{"formula": "VSe2", "sg": "Cmce", "case": "sheet, 1 layer", "xc": "v2-sregTM", "calculated band gap [eV]": 0.45}
{"formula": "ZrNbGa", "sg": "P4/nmm", "xc": "optB88-vdW", "calculated band gap [eV]": 0.00}
{"formula": "(010) CaSe3Sn2 surface", "sg": "No. 12", "case": "12.7 Å thick film", "xc": "hybrid DFT (HSE06)", "calculated band gap [eV]": 0.92}
{"formula": "(101) GaGe2V5 surface", "sg": "No. 140", "case": "10.6 Å thick film", "xc": "DFT (r2SCAN)", "calculated band gap [eV]": 0.00}
{"formula": "(110) CuLa4Zn surface", "sg": "No. 123", "case": "10.5 Å thick film", "xc": "r2SCAN+SOC", "calculated band gap [eV]": 0.00}
{"formula": "Ni3Si", "sg": "Pm-3m", "measured": "band gap = 0 eV (metallic, no gap)", "xc": "DFT (PBEsol)", "calculated band gap [eV]": 0.00}
{"formula": "MoSSe", "sg": "No. 51", "case": "2D form, 2-layer-thick film", "measured": "MoSSe (P3m1): optical gap = 1.78 eV (film, 1 layer, 0 K, photoluminescence of the neutral exciton)", "xc": "HSEsol", "calculated band gap [eV]": 1.79}
{"formula": "AuNi2Pt3", "sg": "No. 123", "xc": "PBEsol+SOC", "calculated band gap [eV]": 0.00}